Simulation summary

| compound | symmetry | system | experiment | theory | remark | result |
|---|---|---|---|---|---|---|
| Ba2YInSe5 | #36 | - | band gap 2.31 eV (powder, diffuse reflectance) | HSE06 | - | calculated direct gap E_g^dir 2.12 eV |
| Y2Fe14B | #136 | - | ordered moment 1.95 μB (for Fe, 4c site, neutron diffraction) | r2SCAN+D4 | - | Y spin moment 0.39 μB; Fe spin moment 2.95 μB; B spin moment 0.24 μB |
| Pb2MnO4 | #114 | cell and ions relaxed in r2SCAN+U | - | HISS | - | calculated direct gap E_g^dir 3.08 eV |
| LaNi | #63 | - | a = 3.907, b = 10.81, c = 4.396 Å (on the paper's own axes) | r2SCAN0 | - | unit cell dimension a 3.763 Å; unit-cell parameter b 11.124 Å; c 4.363 Å |
| CrBr3 | R-3 | - | optical gap 1.68 eV (4.2 K, optical absorption) | BEEF-vdW | - | calculated bandgap energy 1.44 eV |
| marcasite-type FeSe2 | Pnnm | - | bulk modulus 121.6 GPa (marcasite-type orthorhombic, single crystal, 300 K, single-crystal X-ray microdiffraction in diamond anvil cell) | optB86b-vdW | - | bulk modulus B_0 127 GPa |
| hawleyite (CdS) | - | - | CdS (P63mc): Poisson's ratio 0.38; CdS (hexagonal, P63mc): shear modulus 15 GPa (293 K, polycrystal average from single-crystal data), Young's modulus 42 GPa (polycrystal, 293 K) | optB86b-vdW | - | shear modulus of a randomly oriented polycrystal 15.6 GPa; isotropic Young's modulus 43.0 GPa; polycrystalline Poisson's ratio ν 0.378; C11 70.2 GPa; C12 53.4 GPa; C13 53.4 GPa |
| HoAu3 | Pmmn | - | volume 19.13 Å³/atom (diffraction) | r2SCAN+D3 | - | atomic volume 19.1 Å³/atom |
| alpha-ThSi2-type LaSi2 | - | - | - | HSE06 | - | atomic volume 21.3 Å³/atom |
| molybdite (MoO3) | - | - | highest zone-centre phonon 996 cm⁻¹ (298 K, b_u Mo-O stretch, infrared) | r2SCAN+D4 | without LO-TO splitting | top zone-centre optical mode 1061 1/cm |
| A15 Cr3Ga | - | - | a = 4.64 Å (Cr3Si type) | BLYP | - | unit cell dimension a 4.648 Å |
| clausthalite (PbSe) | - | - | volume 28.67 Å³/atom (298 K, diffraction) | HSE06 | - | atomic volume 29.3 Å³/atom |